First-principles data

With LAK, we obtain for a (110)-oriented film of indium nitride (InN) (about 11 Å thick) a calculated minimum direct band gap of 0.709 eV. With PBEsol, we obtain for the (001) face of galena (lead sulfide) (14.8 Å film) a calculated minimum direct band gap of 0.660 eV. As measured, bulk PbS (rocksalt, Fm-3m) has a smallest direct gap of 0.41 eV (300 K). Calculations on NaGaTe2 in I4/mcm, No. 140 with HSE06@PBE yield a calculated minimum direct band gap of 0.844 eV. Calculations on a (11-20)-oriented ordered Ge0.25Si0.75 surface in P3m1, No. 156 (7.8 Å film, hydrogen-capped) with PBE0@PBE yield a calculated minimum direct band gap of 3.416 eV. Calculations on a 2D sheet of In5GaSe4S2 in Cm, No. 8 (2 layers) with rev-vdW-DF2 yield a calculated minimum direct band gap of 1.048 eV. Calculations on cesium peroxide (CsO) in Immm, No. 71 with HSE06@PBE yield a calculated minimum direct band gap of 3.433 eV. With HSE06@PBE, we obtain for the (110) face of gallium phosphide (GaP) (13.5 Å film) a calculated minimum direct band gap of 2.421 eV. When bulk GaP (F-43m) is measured, the smallest direct gap is 2.78 eV (298 K, at zone centre). Calculations on a (010)-oriented ordered GeS0.5Te0.5 surface in Cm, No. 8 (6.0 Å film) with PBE yield a calculated minimum direct band gap of 1.031 eV. With PBE+D3(BJ), we obtain for Bi2SSeTe in R3m, No. 160 a calculated minimum direct band gap of 0.802 eV. Calculations on a (100)-oriented InGa2PAs2 surface in I-4m2, No. 119 (6.1 Å film) with PBEsol (remark: doubtful: the gap is so narrow that the bands may be crossed or inverted) yield a calculated minimum direct band gap of 0.750 eV. With PBEsol, we obtain for cubic rubidium hexaiodoplatinate a calculated minimum direct band gap of 0.254 eV. Experiment gives Rb2PtI6 (Fm-3m) an optical gap of 1.33 eV (powder). Calculations on a (11-20)-oriented ordered Ga0.5Al0.5N surface in P3m1, No. 156 (6.3 Å film) with RPBE yield a calculated minimum direct band gap of 2.227 eV. With HSE06@PBE, we obtain for AlGaO3 in R-3, No. 148 a calculated minimum direct band gap of 5.962 eV. In the lab, AlGaO3 (alloy, R-3c) shows a band gap of 6.45 eV (film, XPS energy-loss onset). Calculations on the (11-20) face of lithium indium telluride (LiInTe2) in P3m1, No. 156 (4.5 Å film) with PBE+D3(BJ) yield a calculated minimum direct band gap of 2.198 eV. Experiment gives bulk LiInTe2 (chalcopyrite, I-42d) a band gap of 1.46 eV. With PBE, we obtain for a (11-20)-oriented RbLuSe2 surface in R-3m, No. 166 (4.2 Å film) a calculated minimum direct band gap of 2.506 eV. Calculations on ytterbium telluride (YbTe) in Fm-3m, No. 225 with HSE03 (remark: 4f levels left out) yield a calculated minimum direct band gap of 2.994 eV.